{"formula": "La2PdCuSb4", "sg": "P-4m2", "xc": "DFT-PBEsol", "volume [Å³ per atom]": 24.4}
{"formula": "HfZrSe2Te2", "case": "2D sheet", "xc": "DFT-PBE", "lattice constant a [Å]": 3.877, "lattice constant b [Å]": 6.715, "mean distance to the nearest neighbour [Å]": 2.753, "height between the outermost atoms [Å]": 3.363}
{"formula": "WVO4", "sg": "Cmmm", "case": "spins alternating (110) planes", "xc": "vdW-DF2", "density of states within about 0.4 eV of the Fermi level [states/eV per atom]": 0.503, "largest spin moment on one atom [μB]": 1.738, "energy relative to the ferromagnetic start [meV per V atom]": -15.09}
{"formula": "TiRuNi2Si8", "sg": "P2/m", "xc": "DFT-r2SCAN", "formation energy [eV per atom]": -0.28}
{"formula": "CdZnSe2", "sg": "Pmc21", "case": "on the lattice of CdZnS2", "xc": "HSE06@PBE", "calculated smallest direct gap [eV]": 2.159, "measured": "unstrained CdZnSe2 (alloy, F-43m): band gap = 2.1 eV (experimental value quoted from Adachi's 2009 compilation)"}
{"formula": "InGa3As2Sb2", "sg": "Cmm2", "case": "+2% biaxial strain in the (001) plane, other dimensions held", "xc": "B3LYP", "calculated band gap [eV]": 0.00}
{"formula": "Re3B", "sg": "Cmcm", "case": "at 4 GPa", "xc": "DFT-PBE", "volume [Å³ per atom]": 12.4, "measured": "Re3B (Cmcm) at ambient pressure: volume = 12.21 Å³/atom (diffraction)"}
{"formula": "Cd3HgSTe3", "sg": "Imm2", "xc": "MACE-MPA-0 (machine-learned potential)", "transverse speed of sound in a polycrystal [km/s]": 1.481, "elastic Debye temperature [K]": 153.1}
{"formula": "HfWC", "sg": "P3m1", "xc": "vdW-DF2", "remark": "without LO-TO splitting", "highest zone-center phonon frequency [cm⁻¹]": 584}
{"formula": "RuNiGe2", "sg": "P21", "xc": "MACE-MPA-0 (machine-learned potential)", "lowest optical phonon at the zone centre (negative if imaginary) [cm⁻¹]": 98.54}
{"formula": "Cd2ZnSeTe2", "sg": "Imm2", "case": "+3% biaxial strain in the (100) plane", "xc": "DFT-PBE", "volume [Å³ per atom]": 33.0}
{"formula": "W4Se3Te5", "sg": "Pm", "xc": "rev-vdW-DF2", "formation energy [eV per atom]": -0.14}
{"formula": "Mg7La", "sg": "P4/mmm", "case": "-1% biaxial strain in the (001) plane", "xc": "DFT-PBEsol", "strain normal to the (001) plane [%]": 1.125}
{"formula": "iron monosilicide", "sg": "P6/mmm", "xc": "PET-OMat-S (machine-learned potential)", "volume [Å³ per atom]": 13.0}
{"formula": "TaNbC2", "sg": "P-6m2", "case": "+1% uniaxial strain along [11-20]", "xc": "DFT-PBE", "lattice constant c [Å]": 4.433, "density [g/cm³]": 9.373, "mean distance to the nearest neighbour [Å]": 2.139, "shortest distance from Nb to its first shell of neighbours [Å]": 2.139, "longest distance from Nb to its first shell of neighbours [Å]": 2.217, "mean transverse strain [%]": -0.529}
{"formula": "TaW2Mo2C5", "sg": "P3m1", "case": "P3m1 order with 17% unlike pairs", "xc": "DFT-r2SCAN", "density of states within about 0.4 eV of the Fermi level [states/eV per atom]": 0.276, "energy relative to the P3m1 order with 7% unlike pairs [meV/atom]": 0.107}